Within r2SCAN meta-GGA, orthorhombic Hg2Pt2Ga in Immm is found to have a cell volume per atom of 19 Å³ per atom. Experimentally, C16H8N2 (P-1) has a volume of 10.38 Å³/atom (103 K, diffraction). triclinic C16H8N2 in P-1 was studied in HSE06+D3, where its cell volume per atom equals 11 Å³ per atom. Within r2SCAN meta-GGA, tetragonal Pb4CaO5 in I4/m is found to have a B_0 of 46 GPa. Within r2SCAN meta-GGA, orthorhombic Nb2WCo4Ni in Pmmm is found to have a cell volume per atom of 13 Å³ per atom. Within HSE06+D3, C20Br14N4 in P-1 (at 3 GPa) is found to have a calculated E_g^dir of 1.938 eV. rhombohedral Ba2SbBr in R-3m was studied in PBEsol+D3(BJ), where its ΔE_f equals -1.8 eV per atom. monoclinic WPt3S8 in C2/m was studied in rev-vdW-DF2, where its near-Fermi-level density of states (DOS, window half-width ≈ 0.4 eV) equals 0.281 states/eV per atom. Within HSE06 hybrid DFT, triclinic InAl4AsPSb3 in P1 (60% unlike-species pairs, P1 ordering) is found to have a cell volume per atom of 27 Å³ per atom.